DFT results

Crystal, Space group, System, experimental value, Functional, Remark, Result
B2 FeAl, -, -, ordered moment 0 μB (for Fe), PBE, -, electronic DOS in a window of about ±0.2 eV centered on the Fermi energy 1.068 states/eV per atom; mean Fermi speed 3.216 10⁵ m/s; spin polarization near the Fermi level -73.56 %; highest spin moment of any atom 0.735 μ_B
tetragonal Zr-Co-Au compound Zr4CoAu, "I422, no. 97", +3.6% shear strain between [100] and [001], -, PW91, -, electronic DOS in a window of about ±0.2 eV centered on the Fermi energy 1.291 states/eV per atom
tetragonal NaCuO2 (sodium copper oxide), "P4/mmm, no. 123", -, -, PBE+D3, -, electronic DOS in a window of about ±0.2 eV centered on the Fermi energy 0.840 states/eV per atom; mean Fermi speed 2.586 10⁵ m/s
orthorhombic Ni-Al compound NiAl5, "Amm2, no. 38", -, -, AM05, -, electronic DOS in a window of about ±0.2 eV centered on the Fermi energy 0.436 states/eV per atom
cubic In-Cu-Ni-Sn compound InCuNiSn, "F-43m, no. 216", on the lattice of AuCuNiSn, -, PBE, -, electronic DOS in a window of about ±0.2 eV centered on the Fermi energy 0.472 states/eV per atom; mean Fermi speed 7.213 10⁵ m/s; highest spin moment of any atom 0.000 μ_B
alpha-WSi2, -, -1.5% biaxial strain in the (001) plane, -, PBE, -, electronic DOS in a window of about ±0.2 eV centered on the Fermi energy 0.101 states/eV per atom; E_strain 9.859 meV per atom; mean biaxial stress (tension positive) -7.884 GPa
trigonal TaSiC2, "P3m1, no. 156", "+2.25% biaxial strain in the (0001) plane, other dimensions held", -, WC, -, electronic DOS in a window of about ±0.2 eV centered on the Fermi energy 0.205 states/eV per atom
tetragonal Ba2TiNbO6 (barium titanium niobium oxide), "P4/mmm, no. 123", -, -, LDA, -, electronic DOS in a window of about ±0.2 eV centered on the Fermi energy 0.203 states/eV per atom
rhombohedral Mn2STe, "R-3m, no. 166", -, -, PBE, not the ground state, electronic DOS in a window of about ±0.2 eV centered on the Fermi energy 0.611 states/eV per atom; mean Fermi speed 4.044 10⁵ m/s; spin polarization near the Fermi level -20.95 %; highest spin moment of any atom 3.938 μ_B
MnPtPdNi, Pmmm, on the lattice of MnCoPdNi, -, LDA, -, electronic DOS in a window of about ±0.2 eV centered on the Fermi energy 1.023 states/eV per atom; mean Fermi speed 2.815 10⁵ m/s; spin polarization near the Fermi level 18.90 %; highest spin moment of any atom 3.204 μ_B
cubic Sn, "Fm-3m, no. 225", "+2.4% uniaxial strain along [111], other dimensions held", -, PBEsol, -, electronic DOS in a window of about ±0.2 eV centered on the Fermi energy 0.539 states/eV per atom; mean Fermi speed 14.72 10⁵ m/s; longitudinal stress in uniaxial tension (+) or compression (−) 1.047 GPa
rhombohedral Cr-Ni compound CrNi3, "R-3m, no. 166", "-3.6% biaxial strain in the (0001) plane, other dimensions held", -, LDA (VWN), -, electronic DOS in a window of about ±0.2 eV centered on the Fermi energy 1.627 states/eV per atom; mean Fermi speed 2.318 10⁵ m/s; highest spin moment of any atom 0.000 μ_B
CaCoSO, Cmcm, -, "CaCoSO (P63mc): ordered moment 2.72 μB (for Co, 8 K, neutron powder diffraction)", PBE, -, electronic DOS in a window of about ±0.2 eV centered on the Fermi energy 0.579 states/eV per atom; highest spin moment of any atom 2.125 μ_B
B27-TiB, -, +6.75% shear strain between [100] and [001], -, PBE, -, electronic DOS in a window of about ±0.2 eV centered on the Fermi energy 0.527 states/eV per atom; E_strain 27.20 meV per atom; τ_shear 12.00 GPa
trigonal NiZnInSb (nickel zinc indium antimonide), "P3m1, no. 156", +1% biaxial strain in the (0001) plane, -, PBE, -, electronic DOS in a window of about ±0.2 eV centered on the Fermi energy 0.398 states/eV per atom; mean Fermi speed 7.631 10⁵ m/s; E_strain 1.786 meV per atom; mean biaxial stress (tension positive) 1.435 GPa
rhombohedral Pd5SiSn, "R3m, no. 160", at 12 GPa, -, PBE, -, electronic DOS in a window of about ±0.2 eV centered on the Fermi energy 0.361 states/eV per atom